When Ag<sub>2</sub>MgC<sub>2</sub>O<sub>6</sub> (R-3) is calculated with GGA-PBEsol (remark: without LO-TO splitting), the highest-frequency Γ mode without LO–TO splitting is 1385 cm⁻¹.
We ran WC on Fe<sub>2</sub>CoNi<sub>5</sub> (Pmmm) (under biaxial strain of -1.6% in the (100) plane) and found that its calculated bandgap energy is 0.0 eV.
We ran MACE-MPA-0 (machine-learned potential) on MgHgZn2O4 (Ima2) and found that its formation enthalpy is -1.5 eV/atom.
When B<sub>5</sub>N<sub>3</sub>P<sub>2</sub> (R3m) is calculated with GGA-PBEsol, the density ρ is 3.272 g/cc, the average nearest-neighbor distance is 1.645 Å, the a-axis length is 2.818 Å, the cell length c is 34.99 Å and the mean distance d<sub>avg</sub> of the 4 nearest atoms from the P site is 1.850 Å.
We ran GGA-PBEsol on LaAgCoGe<sub>2</sub> (I-4m2) and found that its V/N is 18 Å^3/atom.
When ordered HgS<sub>0.25</sub>Se<sub>0.25</sub>Te<sub>0.5</sub> (P4/mmm) is calculated with GGA-PBE (remark: doubtful), the formation enthalpy is 0.0 eV/atom.
We ran GW (G₀W₀@PBEsol) on ordered In<sub>0.5</sub>Ga<sub>0.5</sub>N (P-4m2) and found that its calculated bandgap energy is 1.1 eV. Experiment gives In0.5Ga0.5N (alloy, wurtzite, P63mc) a band gap of 1.75 eV (film, 295 K, optical absorption).
We ran PET-OMAD-S (machine-learned potential) on TaWN<sub>2</sub> (P3m1) (under biaxial strain of -1.6% in the (0001) plane) and found that its total energy per atom referenced to zero strain is 6.885 meV per atom and its mean in-plane stress σ<sub>∥</sub> (positive = tensile) is -5.567 GPa.
We ran GGA-PBEsol on rock-salt YSb (Fm-3m) (at 1.5 GPa) and found that its a-axis length is 6.073 Å, its density ρ is 6.246 g/cc, its average nearest-neighbor distance is 3.037 Å, its shortest bond length from Y to its first coordination sphere is 3.037 Å, its distance from yttrium to the furthest atom in its first coordination sphere is 3.037 Å and its volumetric change is -2.175 %. In the lab, YSb (cubic, Fm-3m) at ambient pressure shows a density of 5.97 g/cm³. In the lab, YSb (rock salt, Fm-3m) at ambient pressure shows a = 6.163 Å (powder XRD refinement).
We ran HSE06@PBE on a freestanding sheet of CdI<sub>2</sub> and found that its calculated bandgap energy is 3.4 eV.
We ran GGA-PBE on Ta<sub>2</sub>O<sub>5</sub> (Pmmn) (uniaxial [010] strain of -0.75%) and found that its a-axis length is 3.884 Å, its b lattice parameter is 13.03 Å, its cell length c is 3.911 Å, its density ρ is 7.416 g/cc, its average nearest-neighbor distance is 1.918 Å and its shortest bond length from Ta to its first coordination sphere is 1.875 Å. As measured, unstrained Ta2O5 (phase not stated) has a density of 8.2 g/cm³ (printed as specific gravity).
We ran GGA-PBEsol on Ti (I4/mmm) and found that its density of states within about 0.2 eV of the Fermi energy is 2.021 states/eV per atom and its average Fermi velocity is 3.062 10⁵ m/s.
When Tl<sub>2</sub>SnF<sub>6</sub> (P-3m1) is calculated with HSE06@PBE, the calculated bandgap energy is 5.2 eV.
We ran PBE+U on Ba2NiVO6 (Fm-3m) and found that its formation enthalpy is -2.4 eV/atom.
We ran MACE-MPA-0 (machine-learned potential) on hexagonal LiZnSb (under 6 GPa) and found that its V/N is 19 Å^3/atom.
We ran GGA-PBE on GaInAsSb (Pmm2) (+1% uniaxial strain along [010]) (remark: without LO-TO splitting) and found that its highest-frequency Γ mode without LO–TO splitting is 212 cm⁻¹.